First-principles data

GdAgOSe (P4/nmm)
functional: HSE06
calculated bandgap: 2.1 eV

KInP2S7 (C2)
functional: r2SCAN
calculated bandgap: 2.5 eV

LaRhPdSbAs (P4/nmm), (001)-plane biaxial strain: -4.5%, cell clamped out of plane
functional: r2SCAN+rVV10
calculated bandgap: 0.0 eV

ZrHf2S (Cmcm)
functional: r2SCAN
calculated bandgap: 0.0 eV

GdSF (P4/nmm)
functional: PBEsol
calculated bandgap: 0.9 eV
lab value: band gap = 2.53 eV (optical absorption edge)

Al3BP4 (R3m)
functional: HSE06
calculated bandgap: 1.9 eV

SiO2 (Ama2)
functional: optB88-vdW
calculated bandgap: 6.0 eV
lab value: SiO2 (quartz, P3121): band gap = 9.0 eV (approximate)

CaSiF6 (R-3), -2% [0001] uniaxial strain
functional: PBE0
calculated bandgap: 10.6 eV